Simulation summary

Formula  Symmetry  System  Theory  Remark  Mean atomic volume [Å^3/atom]  expt.
WReS₄  P-6m2  at a pressure of 6 GPa  vdW-DF-C09  -  15.9  -
TiTaMo₄  P2/m  -  EAM (force field)  -  16.3  -
Hf2SnSe6  Immm  -  SevenNet-0 (machine-learned potential)  doubtful: it relaxed to a cell whose proportions differ from the given one's by over 8%  24.3  -
HfSn₃Se₈  Cmmm  at a pressure of 2 GPa  DFT (PBEsol)  -  24.4  -
TiSiO4  Cmmm  -  DFT (PBEsol)  -  9.2  -
ZrGeSi2O8  P3  -  DFT (r2SCAN)  -  18.7  -
HgZnSeTe  P2  -  MACE-MPA-0 (machine-learned potential)  -  27.3  -
Ga₄B₃P₇  Cm  ε_[001] = +3%, uniaxial  DFT (PBE)  -  16.8  -
GeBi₂Sb₂I₂  R-3m  -  r2SCAN+rVV10  -  33.3  -
Sn₂SSe₃  P-3m1  (0001)-plane biaxial strain: -1%  r2SCAN+D3(BJ)  -  25.1  -
florenskyite (TiFeP)  -  -  DFT (PBE)  -  12.3  -
GaAlNP  Cm  -  DFT (r2SCAN)  -  15.1  -
wurtzite gallium mononitride  -  (0001)-plane biaxial strain: +2%  DFT (r2SCAN)  -  11.7  unstrained GaN (P63mc): volume = 11.52 Å³/atom (diffraction)
Ti₃PtSi₄  Pm  -  DFT (PBE)  -  15.0  -
Pt2SSe3  P2/m  -3% uniaxial strain along [010]  PBE+D3(BJ)  -  19.1  -
β-sodium tetrathioantimonate  -  ε_[111] = -2%, uniaxial  MACE-MPA-0+D3(BJ) (machine-learned potential)  -  22.1  unstrained Na3SbS4 (P-421c): volume = 23.39 Å³/atom (diffraction)
V₁₃Cu₃  P4/mmm  -  MACE-MPA-0 (machine-learned potential)  -  13.0  -
WMoS2Se2  P-6m2  -0.75% uniaxial strain along [1-100]  GFN1-xTB (tight binding)  -  18.1  -
L11 CoPt  R-3m  spins alternating (11-20) planes  DFT (PBEsol)  -  13.0  CoPt (P4/mmm): volume = 13.34 Å³/atom (diffraction)
Sr₂CaRu₃O₉  P4/mmm  -  DFT (r2SCAN)  -  12.1  -
Cu3Au-type PdCu₃  -  (001)-plane biaxial strain: +2%  DFT (r2SCAN)  -  12.5  unstrained PdCu3 (Pm-3m): volume = 12.56 Å³/atom (diffraction)
WRuN  P4/nmm  ε_[100] = +2.4%, uniaxial  PET-OMat-S (machine-learned potential)  -  11.8  -
cubic gallium monophosphide  -  -  DFT (PBE)  -  20.9  volume = 20.24 Å³/atom (diffraction)
PtPdNi₂Ge₄  Pm  -  DFT (PBEsol)  -  14.6  -
TiRu₂IrO₈  P2/m  ε_[100] = -0.8%, uniaxial  SevenNet-0 (machine-learned potential)  -  10.8  -
LaBiAl₂O₆  I-42m  -  DFT (PBEsol)  -  10.8  -
Pt₅Ga₃  Cmmm  at a pressure of 10 GPa  DFT (PBE)  -  14.6  Pt5Ga3 (Cmmm) at ambient pressure: volume = 14.74 Å³/atom (diffraction)
ScBN2  Amm2  -  rev-vdW-DF2  -  10.2  -
Pt₆ZnSn  P4/mmm  ε_[001] = +1.2%, uniaxial  DFT (PBEsol)  -  15.4  -
Zn₃InGaO₆  R3m  -  DFT (PBE)  -  12.3  -
LiNiGa₂  Fm-3m  -  DFT (PBEsol)  -  12.5  -
Cs₂CuF₄  I4/mmm  at a pressure of 2 GPa  MACE-MPA-0 (machine-learned potential)  -  18.8  -